DFT results

Q: What does GFN1-xTB (tight binding) give for cubic boron arsenide (under uniaxial strain of +3.6% in the [111] direction)?
A: The theoretical direct band gap is 2.530 eV.
In experiments on unstrained BAs (zinc blende, F-43m), the smallest direct gap is 4.12 eV (300 K, spectroscopic ellipsometry).